DFT results

* delafossite copper tantalum nitride [#166]: HSE06 calculated direct gap E_g^dir 1.75 eV
* tellurium dioxide [#154]: HSE06 calculated direct gap E_g^dir 3.85 eV; vs experiment: TeO2 (alpha-TeO2 (paratellurite), P41212): smallest direct gap 3.79 eV (powder, diffuse reflectance spectroscopy)
* RbSnP [#186]: HSE06 calculated direct gap E_g^dir 1.30 eV
* antimony trioxide [#62]: HSE06+D3 calculated direct gap E_g^dir 3.95 eV, density ρ 5.83 g/cm³, ΔE vs. competing phases 21 meV per atom; vs experiment: Sb2O3 (Pccn): optical gap 3.32 eV (taking the transition as direct, at an unstated temperature, by diffuse reflectance, on a powder); Sb2O3 (phase not stated): density 5.5 g/cm³ (specific gravity, commercial pigment or extender grade)
* lutetium arsenate [#141]: HSE06 calculated direct gap E_g^dir 6.03 eV, density ρ 6.86 g/cm³
* AgTe [#14]: HSE06 calculated direct gap E_g^dir 1.22 eV; vs experiment: AgTe (orthorhombic, Pnma): band gap 0.73 eV
* double perovskite Cs2CuSbCl6: HSE06 calculated direct gap E_g^dir 2.98 eV, density ρ 3.82 g/cm³, ΔE vs. competing phases 43 meV per atom
* ordered Rb0.25Li0.75Cl [#12]: HSE06 calculated direct gap E_g^dir 6.78 eV
* GaGeTe2 [#160]: HSE06 calculated direct gap E_g^dir 0.74 eV
* alpha-molybdenum ditelluride: HSE06 calculated direct gap E_g^dir 1.44 eV; vs experiment: smallest direct gap 1.06 eV (roughly, as the A exciton's energy, at an unstated temperature, by spectroscopic ellipsometry, on exfoliated multilayer flakes)
* spinel cadmium orthosilicate: HSE06 calculated direct gap E_g^dir 2.88 eV, density ρ 6.41 g/cm³, ΔE vs. competing phases 147 meV per atom
* LiCrSnSe4 [#10]: HSE06 calculated direct gap E_g^dir 1.46 eV
* Ba2ZrSi2O8 [#100]: PBEsol calculated direct gap E_g^dir 4.49 eV
* K2PtAs2 [#63]: HSE06 calculated direct gap E_g^dir 1.96 eV
* Rb2(IO3)(NO3) [Pc]: HSE06 calculated direct gap E_g^dir 4.35 eV
* AuGaO3 [#51]: HSE06 calculated direct gap E_g^dir 2.95 eV
* Ba3WO5I2 [#44]: r2SCAN calculated direct gap E_g^dir 3.53 eV
* bismuth sulfoiodide [#129]: HSE06 calculated direct gap E_g^dir 1.05 eV; vs experiment: BiSI (Pnma): smallest direct gap 1.63 eV (room-temperature photoluminescence peak)
* Ba3SbI3 [#221]: HSE06 calculated direct gap E_g^dir 1.39 eV
* sodium stannite [#14]: HSE06 calculated direct gap E_g^dir 2.47 eV
* K2Zn(CO3)2 [P-4]: HSE06 calculated direct gap E_g^dir 5.45 eV
* RbSeO2F [#9]: HSE06 calculated direct gap E_g^dir 4.05 eV
* KNa2B3O6 [#14]: r2SCAN calculated direct gap E_g^dir 4.98 eV
* HgIn2S4 [Fd-3m]: HSE06 calculated direct gap E_g^dir 1.73 eV, density ρ 5.69 g/cm³, ΔE vs. competing phases -34 meV per atom; vs experiment: smallest direct gap 1.75 eV (optical reflection), density 5.79 g/cm³ (spinel)
* K3Cu3Sb2 [#166]: HSE06 calculated direct gap E_g^dir 1.82 eV
* scandium phosphate [#63]: HSE06 calculated direct gap E_g^dir 5.61 eV
* NaAlS2 [#119]: r2SCAN calculated direct gap E_g^dir 3.57 eV
* matlockite-type calcium hydride bromide: HSE06 calculated direct gap E_g^dir 5.37 eV
* CsYS2 [#166]: HSE06 calculated direct gap E_g^dir 3.71 eV
* Zn4SBr6 [#216]: HSE06 calculated direct gap E_g^dir 4.26 eV
* lanthanum oxyiodide [#129]: HSE06 calculated direct gap E_g^dir 4.70 eV; vs experiment: optical gap 4.82 eV (powder, diffuse reflectance edge)
* HgMnS2 [#115]: HSE06 calculated direct gap E_g^dir 2.00 eV